DFT results

* TiO2(B) (C2/m), (001) surface, 12.4 Å film: DFT-HSE06 E$_{vac}$ − E$_{VBM}$ 7.92 eV; vs measured: TiO2 (P42/mnm): ionisation energy 7.36 eV (single crystal, (001) face, photoelectron spectroscopy)
* Cd2Hg8S8TeSe (Pm): PBE+D3(BJ) (remark: doubtful: it includes the strain energy of another functional's geometry) formation energy -0.26 eV atom⁻¹
* SSeW (P$\bar{6}$m2), V$_{W}^{0}$ defect (next to 6 Se), supercell size: 24 atoms, reference: pure elements: MACE-MPA-0+D3(BJ) (machine-learned potential) formation energy E$_f$ 3.27 eV
* HfSn2S5Se (Cm): rev-vdW-DF2 electron effective mass 0.71 m_0
* O$_4$TiW (Pmma), (100)-oriented surface, 3.9 Å thick: DFT (LDA) density of states N(E) averaged over approximately E$_F$ ± 0.2 eV 0.209 states/eV per atom
* CHfNZr (R3m), P$_{C}$ defect, 1/7 substitution: PET-OMAD-S (machine-learned potential) substitutional energy 1.07 eV
* Ni$_2$Ge (dinickel germanide) (P6$_3$/mmc), Cd$_{Ge}$ defect, Cd doping level: 16.7%: SCAN density of states N(E) averaged over approximately E$_F$ ± 0.4 eV 0.591 states/eV per atom
* Cr$_3$Li$_2$O$_8$Te (R$\bar{3}$m), Mn$_{Cr}$ defect, 1/6 substitution: DFT-PBEsol substitutional energy 0.92 eV
* Cd$_2$HgSeTe$_2$ (P3m1), As$_{Te}$ defect (next to 3 Cd and 1 Hg), As doping level: 25%: rSCAN calculated energy gap between occupied and unoccupied states 0.000 eV
* B$_2$NP (Cm), O$_{N}$ defect (site 2 of 3), 1/6 substitution: DFT-PBE lattice parameter a 15.38 angstrom, b 2.971 angstrom, c 5.084 angstrom, doped-site bond distance d$_{avg}$, averaged over the 4 nearest neighbours 1.988 angstrom, volumetric strain based on volume per atom 3.886 %
* NbN (niobium nitride) (Fm$\bar{3}$m): DFT-PBE lattice parameter a 4.420 angstrom, theoretical density 8.224 g/cm3, mean nearest-neighbour distance 2.210 angstrom, average distance between Nb and its 6 nearest neighbours 2.210 angstrom; vs measured: a = 4.42 Å (rock salt), density 8.4 g/cm³ (NaCl type)
* CdCl$_2$ (cadmium chloride) (R$\bar{3}$m), 2D form, 5 monolayers: revPBE+D3(BJ) E$_{vac}$ − E$_{VBM}$ 7.94 eV
* Pb$_3$Se$_2$SnTe$_2$, 2D form: HSE06@PBE (remark: doubtful) E$_{vac}$ − E$_{VBM}$ 4.28 eV
* BP (boron phosphide), slab cut parallel to the (110) plane, roughly 10 Å in thickness, outermost P sites occupied by As: HSE06@PBE calculated bandgap energy 1.28 eV
* CdMg$_2$O$_6$Zn$_3$ (R3): SevenNet-0 (machine-learned potential) transverse acoustic velocity v$_T$ in polycrystalline form 2.797 km s⁻¹, Θ$_D$ (elastic) 398.3 K
* Cd4SSeTe2 (R3m), neutral S-on-Se antisite, 32-atom cell, from the pure elements: PET-OMAD-S (machine-learned potential) formation energy E$_f$ -0.04 eV